Calculated properties

Task: estimate the PBEsol result for FeNi2Te4 (C2/m) (+1% biaxial strain in the (100) plane, other dimensions held).
Answer: mean NN distance 2.566 angstrom, shortest Ni–X distance (X in the first shell) 2.557 angstrom and longest center-to-vertex distance in the Ni coordination polyhedron 2.741 angstrom

Task: estimate the HSE06 result for Cu₃Y₃SeS₅ (P31m).
Answer: crystal density 4.576 g/cm^3, mean NN distance 2.429 angstrom, a 6.870 angstrom, unit-cell parameter c 6.185 angstrom and ⟨d⟩ from the Y site to its 6 NNs 2.760 angstrom

Task: estimate the PBEsol result for CrSn2O6 (P42/mnm) (-2.4% uniaxial strain along [110], other dimensions held).
Answer: total magnetic moment per atom 0.22 μB/atom

Task: estimate the r2SCAN+D3(BJ) result for C2H4O2SSe (Pc) (remark: without LO-TO splitting).
Answer: highest phonon wavenumber at q = 0 (without LO–TO splitting) 3194 cm⁻¹

Task: estimate the PET-OMat-S (machine-learned potential) result for Al₄Co₅Ta (P4/mmm) (under an applied pressure of 12 GPa).
Answer: cell volume per atom 11.4 Å3/atom

Task: estimate the rev-vdW-DF2 result for PAt₃ (R-3) (in the AsAt₃ lattice).
Answer: Hill-averaged shear modulus G_H 7.96 GPa, Young's modulus (Voigt–Reuss–Hill average) 17.10 GPa, single-crystal elastic constant C11 22.28 GPa, single-crystal elastic constant C12 1.31 GPa and single-crystal elastic constant C13 1.07 GPa

Task: estimate the HSE06 result for TaLu₂N₃O (Immm).
Answer: heat of formation -1.71 eV atom⁻¹

Task: estimate the PBEsol result for Cr3Hf2Ta3C8 (P2/m) (+3% uniaxial strain along [001]) (remark: doubtful).
Answer: total magnetic moment per atom 0.27 μB/atom

Q: What does BEEF-vdW give for NiTiSc (P-62m)?
A: The electronic density of states near the Fermi level (within about 0.2 eV) is 0.799 states/eV per atom.

Task: estimate the PBEsol result for Y₆As₂SbBi₃ (C2/m) (under an applied pressure of 2 GPa).
Answer: cell volume per atom 27.0 Å3/atom

Q: What does HSE06 give for FePd2Zn (I4/mmm) (spins 90° spiral)?
A: The total magnetic moment per atom is 0.00 μB/atom.

Q: What does PBEsol give for SnNd₂LaO (P4/mmm)?
A: The electronic density of states near the Fermi level (within about 0.2 eV) is 2.519 states/eV per atom, the degree of spin polarisation around E_F is 83.30 % and the maximum site-projected spin moment is 3.269 Bohr magnetons.

Task: estimate the vdW-DF2 result for LaSrNaBr₆ (P3) (remark: doubtful: it includes the strain energy of another functional's geometry).
Answer: heat of formation -2.29 eV atom⁻¹

Q: What does HISS give for CrCdSi₄O₁₀ (P4/ncc)?
A: The total magnetic moment per atom is 0.25 μB/atom.

Task: estimate the PBEsol result for TaVCN (R-3m).
Answer: theoretical bandgap 0.00 eV

Task: estimate the SevenNet-0 (machine-learned potential) result for Ni₃Pt₂Y₃ (P-62m).
Answer: single-crystal elastic constant C44 38.47 GPa, ν_VRH 0.387, speed of sound (longitudinal, polycrystalline) 4.181 km/s, aggregate shear-wave velocity V_S 1.792 km/s and Debye temperature (elastic) 226.4 K

Q: What does HSE06+D3(BJ) give for C22H10Cl4N2 (P-1) (at 1 GPa)?
A: The cell volume per atom is 11.4 Å3/atom.
Experiment gives C22H10Cl4N2 (P-1) at ambient pressure a volume of 12.57 Å³/atom (174 K, diffraction).

Task: estimate the HSE06 result for AgPt₅ (P-62m).
Answer: cell volume per atom 15.5 Å3/atom

Task: estimate the MACE-MPA-0 (machine-learned potential) result for CrV₂ZrC₄ (R3m).
Answer: cell volume per atom 9.7 Å3/atom

Task: estimate the PBEsol result for ZnHg₂Cd₂Se₃S₂ (Cm) (biaxially strained by +2% in the (100) plane).
Answer: cell volume per atom 26.2 Å3/atom

Task: estimate the TM result for Ag₅Pt₃ (Cmmm) (+2.25% shear, axes [100] and [010]).
Answer: electronic density of states near the Fermi level (within about 0.2 eV) 0.458 states/eV per atom

Task: estimate the LDA result for ZnBr₃ (C2) (in the CdBr₃ lattice) (remark: doubtful).
Answer: CBM effective mass 1.61 m_e

Q: What does HSE06 give for LaNiBi (P63/mmc)?
A: The electronic density of states near the Fermi level (within about 0.2 eV) is 0.271 states/eV per atom.

Task: estimate the r2SCAN result for Ru2Co2Ni5 (C2/m) (remark: doubtful: it includes the strain energy of another functional's geometry).
Answer: heat of formation 0.12 eV atom⁻¹